First-principles data

DFT-PBEsol gives Cu2ZnSiS4 (space group Pmn21) a maximum distance from S to its first-shell neighbors of 2.351 Å.
r²SCAN+rVV10 gives HfTiSi₄ (space group Amm2) (+1.5% strain applied along the [100] axis) a calculated energy band gap of 0.00 eV.
DFT-PBE gives GaAl₂NP₂ (space group Imm2) a volume of 17.2 Å^3/atom.
PBE+D3(BJ) gives Ga₂TeSe (space group P6̄m2) (-0.8% strain applied along the [11̄00] axis) a min. optical phonon freq. at Γ (imag. as negative) of 20.17 1/cm.
GFN1-xTB (tight binding) predicts that GeSi₄C₄Sn (space group Imm2) (-1% biaxial strain parallel to (001)) has a volume of 13.1 Å^3/atom.
DFT-PBE gives TaNbC2 (space group P3m1) a DOS within ~0.4 eV of EF of 0.335 states/eV per atom and an energy difference ΔE with respect to the P3̄m1 phase of -2.13 meV per atom.
Experiment gives unstrained Mn3Ga (tetragonal DO22, I4/mmm) a band gap of 0 eV (a metal, no gap). DFT-PBEsol gives Mn3Ga (space group Pm-3n) (+1% uniaxial strain along [111], other dimensions held) a calculated energy band gap of 0.00 eV.
MACE-MPA-0+D3(BJ) (machine-learned potential) gives In3Al2As5 (space group Cm) a volume of 26.0 Å^3/atom.
In the lab, Pt3Al (Pm-3m) shows a = 3.877 Å (L1_2). In the lab, Pt3Al (phase not stated) shows a density of 17.453 g/cm³ (X-ray). DFT-PBEsol predicts that L12 Pt₃Al has a unit cell dimension a of 3.872 Å, a crystal density of 17.52 g cm⁻³ and a nearest-neighbor distance averaged over all atoms of 2.738 Å.
DFT (LDA) gives TiRh (space group Pm3̄m) (using the TiCo cell parameters) a DOS within ~0.2 eV of EF of 1.201 states/eV per atom and a mean Fermi velocity ⟨vF⟩ of 3.885 10⁵ m/s.
PBE+D3(BJ) predicts that Re₂Se₃Te (space group P3m1) has a crystal density of 9.992 g cm⁻³, a nearest-neighbor distance averaged over all atoms of 2.548 Å, a unit cell dimension a of 3.315 Å, a c of 12.87 Å and an average distance from the Re site to its 6 nearest neighbors of 2.572 Å.
DFT-PBEsol gives W2CrO9 (space group P-3m1) (on the lattice of W2MoO9) a nearest-neighbor distance averaged over all atoms of 1.880 Å and an average distance from the Cr site to its 6 nearest neighbors of 1.845 Å.
DFT-PBE gives cubic barium zirconate (strained +2.25% in shear between [001] and [110]) a hole effective mass mh* harmonically averaged over directions of 1.230 m0, a total energy per atom referenced to zero strain of 1.988 meV per atom and a shear stress of 1.944 GPa.
DFT-PBEsol gives Li₂TiWO₆ (space group P4/m) a volume of 10.5 Å^3/atom.
DFT-PBEsol gives GeHfO₃ (space group Amm2) (remark: doubtful: it includes the strain energy of another functional's geometry) an E_f of -2.41 eV per atom.
DFT-PBEsol predicts that Bi₃Sb₅ (space group R3m) (-0.75% biaxial strain parallel to (0001)) has a total energy per atom referenced to zero strain of 1.046 meV per atom and an average in-plane stress (tensile positive) of -0.698 GPa.
As measured, NiFe (P4/mmm) has a = 2.533, c = 3.582 Å (tetrataenite, X-ray diffraction). As measured, NiFe (tetrataenite, P4/mmm) has a density of 8.275 g/cm³ (calculated from cell). DFT-PBE predicts that L10 NiFe (space group P4/mmm) has a unit cell dimension a of 2.516 Å, a c of 3.573 Å, a crystal density of 8.410 g cm⁻³ and a nearest-neighbor distance averaged over all atoms of 2.516 Å.
DFT-PBEsol gives PtPdNi₂Si₄ (space group Pm) (-1.2% biaxial strain parallel to (100)) a maximum distance from Pt to its first-shell neighbors of 2.816 Å and a lattice strain perpendicular to the (100) planes of 1.119 %.
DFT-PBEsol gives CdHgS₂ (space group P3m1) (remark: without LO-TO splitting) a highest-frequency Γ mode without LO–TO splitting of 291 1/cm.
DFT-PBE predicts that Ta₃NbS₁₀ (space group Pm) has a mean first-shell distance ⟨R⟩ for the S site of 2.435 Å.
In experiments on unstrained SrNbO3 (Pnma), the volume is 13.07 Å³/atom (diffraction). DFT-PBEsol gives cubic perovskite SrNbO₃ (space group Pm3̄m) (+1.6% strain applied along the [111] axis) a volume of 13.0 Å^3/atom.
DFT-PBEsol gives CrFeB₈ (space group P2/m) (-1.2% biaxial strain parallel to (001)) a maximum distance from B to its first-shell neighbors of 2.213 Å and a lattice strain perpendicular to the (001) planes of 0.309 %.
DFT (LDA) predicts that Ta2NbN3 (space group R32) (+0.8% biaxial strain in the (10-10) plane) has a c of 8.624 Å, a crystal density of 12.95 g cm⁻³, a nearest-neighbor distance averaged over all atoms of 2.209 Å, a shortest Nb–neighbor distance in the first coordination shell of 2.218 Å, a maximum distance from Nb to its first-shell neighbors of 2.227 Å and a lattice strain perpendicular to the (101̄0) planes of -0.463 %.
DFT-PBEsol predicts that Cr₂MoO₉ (space group Cmmm) (using the W₂MoO₉ cell parameters) has a nearest-neighbor distance averaged over all atoms of 1.870 Å and an average distance from the Cr site to its 6 nearest neighbors of 1.878 Å.
DFT-PBE gives an atomically thin sheet of Ga₆Se₅S (remark: doubtful) a CBM depth below vacuum of 3.98 eV.
Experiment gives Li2IrO3 (Fddd) an ordered moment of 0.47 μB (for Ir, for a moment that rotates on an ellipse, at 5.6 K, by neutron diffraction, on a powder). DFT-PBEsol gives Li2IrO3 (space group C2/m) (+3% uniaxial strain along [001]) a largest local spin magnetic moment μ_spin of 0.549 Bohr magnetons, a total energy per atom referenced to zero strain of 1.228 meV per atom and a σ_uniaxial (tensile > 0) of 1.101 GPa.
MACE-MPA-0 (machine-learned potential) gives Sn₂GeSi₅ (space group Cm) (+2% strain along the [100] axis, no transverse cell relaxation) a total energy per atom referenced to zero strain of 3.307 meV per atom and a σ_uniaxial (tensile > 0) of 2.167 GPa.
DFT-PBE gives Fe6PtNi5 (space group P4/mmm) (-1.6% uniaxial strain along [110]) a calculated energy band gap of 0.00 eV.
DFT-PBEsol gives Y₃Ag₂AuMg₃ (space group Amm2) a volume of 22.3 Å^3/atom.
SevenNet-0 (machine-learned potential) gives La2YAl3O9 (space group Cmmm) (+3.6% biaxial strain in the (001) plane, other dimensions held) a total energy per atom referenced to zero strain of 36.01 meV per atom and an average in-plane stress (tensile positive) of 13.72 GPa.
HSE06@PBE gives an atomically thin sheet of HfPtSe₂Te₂ (remark: doubtful) a valence band maximum below the vacuum level of 4.97 eV.
DFT-PBE predicts that an atomically thin sheet of In₂GaSb₃S₉ (remark: doubtful) has a valence band maximum below the vacuum level of 5.59 eV.